In experiments on TaAs2 (C2/m), a = 9.329, b = 3.385, c = 7.753 Å (powder XRD, on the paper's own axes). In experiments on unstrained TaAs2 (NbAs2 type, C2/m), the density is 10.34 g/cm³ (X-ray density, X-ray diffraction). Calculations on monoclinic tantalum diarsenide (C2/m) (uniaxially strained by +3% along [010]) with r²SCAN yield a unit-cell parameter a of 9.339 Å, a cell length b of 3.525 Å, a c lattice constant of 7.766 Å, a density of 9.942 g cm⁻³, an average nearest-neighbor distance of 2.611 Å and a min. Ta–1NN distance of 2.672 Å.